- monoclinic MgAg₂GeSe₃Te (Cm): PET-OMat-S (machine-learned potential) (remark: without LO-TO splitting) ω_max(Γ) 261 cm⁻¹
- GeMo2C2Sn (I-4m2): PET-MAD-S 1.6 (machine-learned potential) (remark: without LO-TO splitting) ω_max(Γ) 576 cm⁻¹
- Ru4GaGe3 (R3): SevenNet-l3i5 (machine-learned potential) (remark: without LO-TO splitting) ω_max(Γ) 275 cm⁻¹
- orthorhombic Zn₃CdS₃Se (Amm2): PET-MAD-S 1.6 (machine-learned potential) (remark: without LO-TO splitting) ω_max(Γ) 313 cm⁻¹
- Mn4Se3S (P-43m): SevenNet-0 (machine-learned potential) (remark: not the ground state; without LO-TO splitting) ω_max(Γ) 266 cm⁻¹
- hexagonal Al₃Pt₂U (P6/mmm): DFT (LDA) (remark: not the ground state; without LO-TO splitting) ω_max(Γ) 495 cm⁻¹
- tetragonal Ni₃Mn₂CoW₆ (P4mm): PET-OMat-S (machine-learned potential) (remark: without LO-TO splitting) ω_max(Γ) 268 cm⁻¹
- tetragonal CuCrTa₂ (P4/mmm): PET-OMat-S (machine-learned potential) (remark: without LO-TO splitting) ω_max(Γ) 263 cm⁻¹
- tetragonal AsGaO₂S (P4mm): MACE-MPA-0 (machine-learned potential) (remark: without LO-TO splitting) ω_max(Γ) 555 cm⁻¹
- Mg2Hg3Zn2Te7 (R3m): SevenNet-0+D3(BJ) (machine-learned potential) (remark: without LO-TO splitting) ω_max(Γ) 266 cm⁻¹
- NiRhPdGa (F-43m): PET-OMat-S (machine-learned potential) (remark: without LO-TO splitting) ω_max(Γ) 209 cm⁻¹
- Y6In3O2 (I4/mmm): DFT-PBEsol (remark: without LO-TO splitting) ω_max(Γ) 327 cm⁻¹
- ScAg4Sn (F-43m): SevenNet-0 (machine-learned potential) (remark: without LO-TO splitting) ω_max(Γ) 262 cm⁻¹
- hexagonal Fe₃UB₂ (P6/mmm): DFT-r2SCAN (remark: without LO-TO splitting) ω_max(Γ) 689 cm⁻¹
- Ag3In4Sn (P4mm): MACE-MPA-0 (machine-learned potential) (remark: without LO-TO splitting) ω_max(Γ) 104 cm⁻¹
- tetragonal BiNi₄Ag₄ (I4/mmm): DFT-PBEsol (remark: without LO-TO splitting) ω_max(Γ) 222 cm⁻¹
- Cu2MgSiSSe3 (Cm): PET-OMat-S (machine-learned potential) (remark: without LO-TO splitting) ω_max(Γ) 442 cm⁻¹
- orthorhombic TlCs₂Br₃ (Immm): DFT-PBEsol (remark: without LO-TO splitting) ω_max(Γ) 93 cm⁻¹
- hexagonal BiTeF (P6₃mc): DFT (LDA) (remark: without LO-TO splitting) ω_max(Γ) 212 cm⁻¹
- tetragonal AlNaMg₂Se₄ (I4̄2m): DFT-PBEsol (remark: without LO-TO splitting) ω_max(Γ) 359 cm⁻¹
- monoclinic Al₂AuAg₇Sb (Cm): MACE-MPA-0 (machine-learned potential) (remark: without LO-TO splitting) ω_max(Γ) 214 cm⁻¹
- triclinic C₁₀H₁₀AuN₂Se₈ (P1̄): PET-OMAD-S+D3(BJ) (machine-learned potential) (remark: without LO-TO splitting) ω_max(Γ) 3038 cm⁻¹
- orthorhombic Al₃In₃P₂Bi₃Sb (Pmm2): PET-OMAD-S (machine-learned potential) (remark: without LO-TO splitting) ω_max(Γ) 345 cm⁻¹
- orthorhombic Cu₇Ti₂ (Fmmm): EAM (force field) (remark: without LO-TO splitting) ω_max(Γ) 368 cm⁻¹
- monoclinic Cd₃Ag₂Au₄ (C2/m): DFT-r2SCAN (remark: without LO-TO splitting) ω_max(Γ) 156 cm⁻¹
- urea (CH₄N₂O) (P4̄2₁m), at 4 GPa: CHGNet 0.3.0+D3(BJ) (machine-learned potential) (remark: without LO-TO splitting) ω_max(Γ) 3431 cm⁻¹ [measured: CH4N2O (P-421m): highest zone-centre phonon = 3453 cm⁻¹ (film, FTIR transmission)]
- orthorhombic Ga₆Co₅Os (Immm): PET-OMat-S (machine-learned potential) (remark: without LO-TO splitting) ω_max(Γ) 260 cm⁻¹
- hexagonal VHf₂B₆ (P6/mmm): PET-MAD-S 1.6 (machine-learned potential) (remark: without LO-TO splitting) ω_max(Γ) 848 cm⁻¹
- monoclinic HfMg₄GeO₈ (C2/m): SevenNet-l3i5 (machine-learned potential) (remark: without LO-TO splitting) ω_max(Γ) 691 cm⁻¹
- rhombohedral Bi₂S₂Se (R3̄m): rev-vdW-DF2 (remark: without LO-TO splitting) ω_max(Γ) 248 cm⁻¹
- layered perovskite TiSr₂O₄, +0.5% biaxial strain in the (001) plane: DFT-PBEsol (remark: without LO-TO splitting) ω_max(Γ) 561 cm⁻¹ [measured: unstrained TiSr2O4 (I4/mmm): highest zone-centre phonon = 578 cm⁻¹ (powder, Raman)]
- trigonal Zn₅CdS₅Se (P3m1): DFT-r2SCAN (remark: without LO-TO splitting) ω_max(Γ) 346 cm⁻¹